Computed values

We ran DFT (PBEsol) on a Ga_Zn center (site 1 of 2) in CdZn₂Se₃ (cadmium zinc selenide) (P6₃mc) (1 of 12 replaced) and found that its unit-cell edge length a is 4.091 Å, its lattice parameter c is 20.30 Å, its ⟨d⟩ from the doped site to its 4 NNs is 2.513 Å and its change in cell volume per atom is 1.347 %.
When a Bi_Mo center in 2H-MoTe₂ (P6₃/mmc) (-2% (0001) epitaxial strain, dopant fraction 1/8) is calculated with rev-vdW-DF2, the unit-cell edge length a is 3.463 Å, the lattice parameter c is 14.83 Å, the ⟨d⟩ from the doped site to its 6 NNs is 3.043 Å and the change in cell volume per atom is 4.398 %.
When rock-salt YSe (Fm3̄m) is calculated with DFT-LDA, the unit-cell edge length a is 5.649 Å, the mass per unit volume is 6.185 g/cm3, the mean nearest-neighbour distance is 2.825 Å and the average distance d_avg from Y to the 6 nearest atoms is 2.825 Å. Measurements on it find a = 5.703 Å (rock-salt).
We ran DFT (PBE) on a Sn_P center (next to 1 Ga and 3 In) in InGaPAs (R3m) (1 of 8 replaced) and found that its unit-cell edge length a is 4.155 Å, its lattice parameter c is 41.26 Å, its ⟨d⟩ from the doped site to its 4 NNs is 2.699 Å and its change in cell volume per atom is 2.316 %.
When I substituting for Se (site 2 of 3) in TaWSSe3 (P3m1) (1 in 12) is calculated with PBE+D3(BJ), the unit-cell edge length a is 3.333 Å, the lattice parameter c is 12.69 Å, the ⟨d⟩ from the doped site to its 3 NNs is 2.821 Å and the change in cell volume per atom is 2.165 %.
When K₅NaSb₂O₈ (P2) is calculated with DFT (PBEsol), the unit-cell edge length a is 5.651 Å, the lattice parameter b is 7.426 Å, the lattice parameter c is 6.303 Å and the lattice angle β of the conventional cell is 105.3 deg.
When Fe substituting for Cu in IrCo2CuAl4 (R-3m) (1 in 4) is calculated with DFT (PBEsol), the unit-cell edge length a is 4.098 Å, the lattice parameter c is 20.08 Å, the ⟨d⟩ from the doped site to its 8 NNs is 2.458 Å and the change in cell volume per atom is -0.825 %.
We ran DFT (PBE) on Zr2Pt2GeSi (R3m) and found that its unit-cell edge length a is 4.360 Å and its lattice parameter c is 21.36 Å.
We ran r2SCAN meta-GGA on an O_N center in TaN (tantalum nitride) (P6₃/mmc) (1 of 18 replaced) and found that its unit-cell edge length a is 2.949 Å, its lattice parameter c is 5.670 Å, its ⟨d⟩ from the doped site to its 6 NNs is 2.253 Å and its change in cell volume per atom is 0.279 %.
When monoclinic WO3 (P21/c) is calculated with DFT (PBEsol), the unit-cell edge length a is 7.615 Å, the lattice parameter b is 7.498 Å and the lattice parameter c is 7.698 Å. Measurements on it find a = 7.297, b = 7.528, c = 7.68 Å (monoclinic, powder, P21/n setting, XRD Rietveld refinement, on the paper's own axes).
We ran r2SCAN meta-GGA on Rb substituting for K in K2Na3Br5 (I4/mmm) (1 in 10) and found that its unit-cell edge length a is 4.468 Å, its lattice parameter c is 30.91 Å, its ⟨d⟩ from the doped site to its 6 NNs is 3.283 Å and its change in cell volume per atom is 0.863 %.
We ran DFT (PBE) on a Ga_Fe center (4-fold site) in Fe₃O₄ (iron oxide) (I4₁/amd) (1 of 12 replaced) (remark: not the ground state) and found that its unit-cell edge length a is 6.015 Å, its lattice parameter c is 8.535 Å, its ⟨d⟩ from the doped site to its 4 NNs is 1.898 Å and its change in cell volume per atom is -0.049 %.
We ran DFT (PBEsol) on a Se_Br center in cubic Cs₂SnBr₆ (with 4.17% selenium) and found that its unit-cell edge length a is 10.79 Å, its mean nearest-neighbor distance dNN of the dopant site is 2.572 Å and its change in cell volume per atom is -0.430 %.
We ran DFT (PBEsol) on Al2Cu (Immm) and found that its unit-cell edge length a is 2.765 Å, its lattice parameter b is 3.742 Å, its lattice parameter c is 8.279 Å, its mass per unit volume is 4.556 g/cm3, its mean nearest-neighbour distance is 2.673 Å and its min. internuclear distance is 2.668 Å. Experimentally, Al2Cu (θ, I4/mcm) has a density of 4.36 g/cm³.
We ran DFT (PBEsol) on a Fe_W center in W (Im3̄m) (1 of 32 replaced) and found that its unit-cell edge length a is 3.148 Å, its ⟨d⟩ from the doped site to its 8 NNs is 2.709 Å and its change in cell volume per atom is -0.722 %.
When a B_C center in SiC (I4̄m2) (+1% (001) epitaxial strain, dopant fraction 1/16) is calculated with DFT (PBE), the unit-cell edge length a is 3.133 Å, the lattice parameter c is 4.375 Å, the ⟨d⟩ from the doped site to its 4 NNs is 1.956 Å and the change in cell volume per atom is 0.693 %.
When ZnSiN2 (R-3m) is calculated with DFT (PBE), the unit-cell edge length a is 2.844 Å, the lattice parameter c is 15.09 Å, the mass per unit volume is 5.727 g/cm3, the mean nearest-neighbour distance is 2.003 Å and the min. internuclear distance is 1.928 Å.
When ordered W₀.₂₅Mo₀.₇₅S₂ (Imm2) is calculated with r²SCAN+D3(BJ), the unit-cell edge length a is 3.169 Å, the lattice parameter b is 24.68 Å and the lattice parameter c is 5.490 Å.
We ran DFT (PBE) on a Cl_O center (3-fold site) in BaPbZr₂O₆ (barium lead zirconium oxide) (Pmm2) (with 8.33% chlorine) and found that its unit-cell edge length a is 4.477 Å, its lattice parameter b is 8.379 Å, its lattice parameter c is 4.196 Å, its ⟨d⟩ from the doped site to its 2 NNs is 2.549 Å and its change in cell volume per atom is 4.860 %.
When a Cl_O center (2-fold site) in Li₂Si₂O₅ (Ccc2) (1 of 20 replaced) is calculated with DFT-LDA, the unit-cell edge length a is 5.854 Å, the lattice parameter b is 15.05 Å, the lattice parameter c is 4.697 Å, the ⟨d⟩ from the doped site to its 2 NNs is 2.224 Å and the change in cell volume per atom is 4.294 %.
When a Cl_O center (next to 1 Ga) in ZnTlGaO₄ (zinc thallium gallium oxide) (R3m) (1 of 16 replaced) is calculated with DFT (PBE), the unit-cell edge length a is 3.456 Å, the lattice parameter c is 27.26 Å, the mean nearest-neighbor distance dNN of the dopant site is 2.324 Å and the change in cell volume per atom is 4.928 %.
We ran DFT (PBE) on an Au_Cu center in CuOsO₃ (copper osmium oxide) (R3̄c) (1 of 8 replaced) and found that its unit-cell edge length a is 5.192 Å, its lattice parameter c is 13.76 Å, its ⟨d⟩ from the doped site to its 3 NNs is 2.136 Å and its change in cell volume per atom is 1.482 %.
When a P_Se center (site 3 of 5) in Pt₃TeSe₅ (P3m1) (1 of 20 replaced) is calculated with PBE+D3(BJ), the unit-cell edge length a is 3.815 Å, the lattice parameter c is 14.48 Å, the ⟨d⟩ from the doped site to its 3 NNs is 2.436 Å and the change in cell volume per atom is -0.833 %.
We ran DFT (PBE) on the Mo-Co-Al compound Mo₆CoAl (Pm3̄) and found that its unit-cell edge length a is 4.926 Å, its mass per unit volume is 9.189 g/cm3, its mean nearest-neighbour distance is 2.529 Å and its average distance d_avg from Co to the 12 nearest atoms is 2.752 Å.